Computed values

Compound & Symmetry & System & expt. & Functional & Remark & Electron effective mass [m_e] \\
\hline
8H-zinc monosulfide & - & under biaxial strain of +0.8% in the (0001) plane & unstrained ZnS (F-43m): electron mass = 0.2 m_e (infrared cyclotron resonance in pulsed fields) & PBE & - & 0.17 \\
Cd3ZnSe4 & Cm & - & - & revPBE+D3(BJ) & - & 0.07 \\
matlockite-type BaFBr & - & - & - & PBEsol+D3 & - & 0.53 \\
arsenous iodide & No. 148 & +2% strain along the [1-100] axis, no transverse cell relaxation & - & LAK & - & 0.76 \\
Mn2ZrTiO6 & R3 & +0.5% uniaxial strain along [1-100] & - & PBEsol & doubtful & 2.18 \\
Sr$_2$BiTaO$_6$ & No. 25 & P = 6 GPa & - & PBEsol & doubtful & 1.31 \\
AgTaO3 & Pm-3m & +1.5% biaxial strain in the (001) plane & - & LDA & - & 0.33 \\
Ga$_2$Al$_3$P$_3$As$_2$ & No. 8 & -4.5% (100) biaxial strain, out-of-plane dimension fixed & - & PBE & - & 0.33 \\
MgAl$_2$SnO$_6$ & No. 155 & - & - & r²SCAN & - & 0.36 \\
ordered GaP$_{0.5}$As$_{0.5}$ & No. 31 & under biaxial strain of +1% in the (001) plane & - & LDA+SOC & - & 0.05 \\
SnPtS$_2$Se$_2$ & - & 2D form, +1.6% in-plane biaxial strain & - & PW91 & - & 0.55 \\
CdSn$_2$O$_3$ & No. 12 & - & - & PBE & - & 0.42 \\
anti-CdCl2-type Cs2O & R-3m & - & - & revPBE+D3(BJ) & - & 0.36 \\
BaFCl & P4/nmm & -1.5% biaxial strain in the (100) plane, other dimensions held & - & PBEsol & - & 0.53 \\
Pb4S2SeTe & Pm & +2.25% biaxial strain in the (100) plane, other dimensions held & - & PBE & - & 0.28 \\
YAlO3 & Imma & - & - & mBJ & - & 0.89 \\